{"compound": "In2Ga2As3P", "space_group": "C2", "method": "DFT-r2SCAN", "formation energy referenced to the I-42d phases of InGaP2 and InGaAs2 [meV per atom]": 3.081}
{"compound": "ScAgSiSn", "space_group": "Pmmm", "method": "DFT-HSE06", "lowest zone-centre optic mode frequency (negative when imaginary) [cm-1]": 41.90}
{"compound": "La2Ni2Al", "space_group": "Immm", "method": "DFT-r2SCAN", "remark": "without LO-TO splitting", "highest Γ-point phonon frequency [cm-1]": 270}
{"compound": "CaAgAl4Ge2", "space_group": "R-3m", "method": "DFT-r2SCAN", "lowest zone-centre optic mode frequency (negative when imaginary) [cm-1]": 69.80}
{"compound": "La2YFe3Si6", "space_group": "C2/m", "method": "DFT (LDA)", "remark": "doubtful: it includes the strain energy of another functional's geometry", "formation enthalpy [eV per atom]": -0.73}
{"compound": "Mn5Pb", "space_group": "Cmmm", "method": "DFT (LDA)", "electronic density of states near the Fermi level (within about 0.2 eV) [states/eV per atom]": 1.035, "degree of spin polarisation around EF [%]": -4.50, "maximum site-projected spin moment [Bohr magnetons]": 3.037}
{"compound": "CsCuF5", "space_group": "C2/m", "system": "on the lattice of CsAgF5", "method": "vdW-DF", "computed electronic band gap [eV]": 0.00}
{"compound": "BaSrSe2O6", "space_group": "R-3", "method": "r2SCAN+D4", "V/N [Å³ per atom]": 17.7}
{"compound": "FrTl2NbS4", "space_group": "I-42m", "system": "+0.8% uniaxial strain along [110]", "method": "r2SCAN+D3(BJ)-ATM", "mean high-frequency relative permittivity": 5.035, "directionally averaged long-wavelength refractive index": 2.244}
{"compound": "Zn3Se2Te", "space_group": "Imm2", "method": "MN15-L", "electron effective mass m* [m_e]": 0.13}
{"compound": "K4HClBr2", "space_group": "P2/m", "method": "DFT-r2SCAN", "V/N [Å³ per atom]": 32.0}
{"compound": "Ge5Si2C", "space_group": "Cmm2", "system": "pressurized to 4 GPa", "method": "DFT-r2SCAN", "maximum first-shell C–neighbour separation r_max [Å]": 2.098, "ΔV/V0 [%]": -3.827}
{"compound": "ordered Hg0.5Cd0.5Te", "space_group": "P3m1", "system": "using the PbCdTe2 cell parameters", "method": "r2SCAN+rVV10", "remark": "without LO-TO splitting", "highest Γ-point phonon frequency [cm-1]": 151}
{"compound": "SiGe3", "space_group": "R-3m", "method": "DFT-r2SCAN", "remark": "without LO-TO splitting", "highest Γ-point phonon frequency [cm-1]": 470}
{"compound": "orthorhombic WO3", "space_group": "Pbcn", "system": "-0.5% [100] uniaxial strain", "method": "DFT-HSE06", "remark": "without LO-TO splitting", "highest Γ-point phonon frequency [cm-1]": 1111}
{"compound": "triclinic CaGe2O5", "method": "DFT-HSE06", "computed electronic band gap [eV]": 4.61}
{"compound": "HfAgNiCu", "space_group": "Pmmm", "system": "on the lattice of HfRhNiCu", "method": "DFT-r2SCAN", "electronic density of states near the Fermi level (within about 0.2 eV) [states/eV per atom]": 1.050, "Fermi velocity averaged over the Fermi surface [10⁵ m/s]": 2.877, "maximum site-projected spin moment [Bohr magnetons]": 0.000}
{"compound": "CaAg2O4", "space_group": "I41/a", "method": "DFT-HSE06", "computed electronic band gap [eV]": 2.46}
{"compound": "CaMg2Sb2", "space_group": "P-3m1", "method": "DD-PBE0", "computed Eg (direct) [eV]": 1.901}
{"compound": "IrPt3Si8", "space_group": "Pm-3m", "method": "r2SCAN+rVV10", "V/N [Å³ per atom]": 15.6}
{"compound": "BaSr2CdTe4", "space_group": "Cmmm", "method": "DFT-PBEsol", "electron effective mass m* [m_e]": 0.15}
{"compound": "ordered K0.5Na1.5O", "space_group": "P-4m2", "method": "DFT-r2SCAN", "electron effective mass m* [m_e]": 0.38}
{"compound": "ZnGaSbTe", "space_group": "R3m", "method": "PET-MAD-S 1.6 (machine-learned potential)", "arithmetic mean of the Voigt and Reuss shear moduli [GPa]": 25.92, "modulus of elasticity (Hill average) [GPa]": 65.41, "elastic stiffness coefficient c11 [GPa]": 84.83, "elastic stiffness coefficient c12 [GPa]": 28.11, "elastic stiffness coefficient c13 [GPa]": 23.08, "elastic stiffness coefficient c33 [GPa]": 93.86}
{"compound": "Ba2ZnWO6", "space_group": "Fm-3m", "method": "DFT-PBEsol", "remark": "without LO-TO splitting", "highest Γ-point phonon frequency [cm-1]": 808, "measured": "highest zone-centre phonon = 822 cm⁻¹ (powder, Raman)"}
{"compound": "HgGa4P4Se", "space_group": "R3m", "method": "PET-MAD-S 1.6 (machine-learned potential)", "remark": "without LO-TO splitting", "highest Γ-point phonon frequency [cm-1]": 374}
{"compound": "TaTi2C", "space_group": "P63/mmc", "method": "optB88-vdW", "remark": "doubtful: it includes the strain energy of another functional's geometry", "formation enthalpy [eV per atom]": -0.47}
{"compound": "chalcopyrite AgAlSe2", "space_group": "I-42d", "method": "DFT-PBEsol", "formation enthalpy [eV per atom]": -0.57}
{"compound": "ordered Ta0.5Nb1.5Ni", "space_group": "Amm2", "system": "-2.4% biaxial strain parallel to (100)", "method": "DFT-PBEsol", "V/N [Å³ per atom]": 15.0}
{"compound": "LiNbO3-type ZnSnO3", "system": "+4.5% strain along [1-100], no Poisson relaxation", "method": "DFT-PBEsol", "ΔE vs. the undeformed cell [meV per atom]": 20.52, "uniaxial stress (tension positive) [GPa]": 12.36}
{"compound": "GdSnC", "space_group": "P4/nmm", "method": "DFT-r2SCAN", "lowest zone-centre optic mode frequency (negative when imaginary) [cm-1]": 45.60}
{"compound": "TaTiSn2C4", "space_group": "P3m1", "method": "DFT-HSE06", "electronic density of states near the Fermi level (within about 0.2 eV) [states/eV per atom]": 0.160}
{"compound": "ordered Zr0.5Ti0.5Ta5", "space_group": "C2/m", "method": "EAM (force field)", "transverse acoustic velocity vT in polycrystalline form [km s⁻¹]": 2.081, "Debye temperature derived from elastic moduli [K]": 263.9}